DFT results

Measurements on Th2Cu (I4/mcm) find a volume of 26.00 Å³/atom (diffraction). Within r2SCAN, Th2Cu in I4/mcm is found to have an average volume per atom of 25.5 Å³/atom.

Experimentally, CaTiO3 (Pnma) has a volume of 11.17 Å³/atom (298 K, diffraction). cubic perovskite calcium titanate was studied in LAK, where its average volume per atom equals 11.7 Å³/atom.

Experimentally, Sr2NI (R-3m) has a volume of 26.83 Å³/atom (diffraction). Sr₂NI (strontium nitride iodide) in R3̄m, #166 was studied in PBEsol+D3(BJ), where its average volume per atom equals 25.1 Å³/atom.

When PbSe (Fm-3m) is measured, the volume is 28.45 Å³/atom (120 K, diffraction). rock-salt PbSe in Fm-3m was studied in optB88-vdW, where its average volume per atom equals 31.0 Å³/atom.

Y2Re4SiGeC2 in Amm2 was studied in rev-vdW-DF2, where its average volume per atom equals 15.8 Å³/atom.

ordered Si₀.₅Ge₀.₅ in Iba2, #45 was studied in PET-OMAD-S (machine-learned potential), where its average volume per atom equals 19.3 Å³/atom.

Within PET-MAD-S 1.6 (machine-learned potential), NaLi₃Ga₄S₈ in P4̄, #81 is found to have an average volume per atom of 20.9 Å³/atom.

GeSi₂ in P3̄m1, #164 was studied in PET-MAD-S 1.6 (machine-learned potential), where its average volume per atom equals 21.0 Å³/atom.

Within PBEsol, ZrTiSi2 in Pmn21 is found to have an average volume per atom of 15.9 Å³/atom.

Na₄BiSb₃Se₈ in R3̄m, #166 was studied in MACE-MPA-0 (machine-learned potential), where its average volume per atom equals 26.7 Å³/atom.

When WS2 (R3m) is measured, the volume is 17.74 Å³/atom (diffraction). 3R-WS2 in R3m was studied in optB88-vdW, where its average volume per atom equals 18.5 Å³/atom.

Experiment gives Rb2WCl6 (Fm-3m) a volume of 27.42 Å³/atom (293 K, diffraction). vacancy-ordered double perovskite Rb₂WCl₆ in Fm3̄m, #225 was studied in PET-OMAD-S (machine-learned potential), where its average volume per atom equals 26.5 Å³/atom.

Within PBEsol, Hf4Zr2TiIrSi8 in Pm is found to have an average volume per atom of 16.1 Å³/atom.

When BaAg2As2 (I4/mmm) is measured, the volume is 23.02 Å³/atom (295 K, diffraction). Within PET-OMAD-S (machine-learned potential), BaAg₂As₂ in I4/mmm, #139 is found to have an average volume per atom of 22.7 Å³/atom.

Experiment gives ZrO2 (P42/nmc) a volume of 11.13 Å³/atom (diffraction). Within LDA, t-zirconium dioxide is found to have an average volume per atom of 10.8 Å³/atom.

CdSiCl₆ in R3, #146 was studied in rev-vdW-DF2, where its average volume per atom equals 24.4 Å³/atom.

Within PBE, CoNiCuSn in P2₁/m, #11 is found to have an average volume per atom of 13.5 Å³/atom.

Within PBEsol, ordered Sn₀.₁₂₅Si₀.₁₈₇₅Ge₀.₆₈₇₅ in Pm, #6 is found to have an average volume per atom of 23.6 Å³/atom.

Within PBE, Al₄PAs₂Sb in R3m, #160 is found to have an average volume per atom of 24.4 Å³/atom.

Sr₂TiSnO₆ in P4/mmm, #123 was studied in rigid-ion Morse (force field), where its average volume per atom equals 12.8 Å³/atom.

Experimentally, TiO2 (I41/amd) has a volume of 11.37 Å³/atom (298 K, diffraction). anatase TiO2 in I41/amd was studied in r2SCAN, where its average volume per atom equals 11.4 Å³/atom.

Within PET-MAD-S 1.6 (machine-learned potential), Zr₂AlP in Pmn2₁, #31 is found to have an average volume per atom of 17.9 Å³/atom.

Within PBE, Ga₂PN in P4̄m2, #115 is found to have an average volume per atom of 16.0 Å³/atom.

Mg₂TiSnO₆ in R3, #146 was studied in LDA, where its average volume per atom equals 10.5 Å³/atom.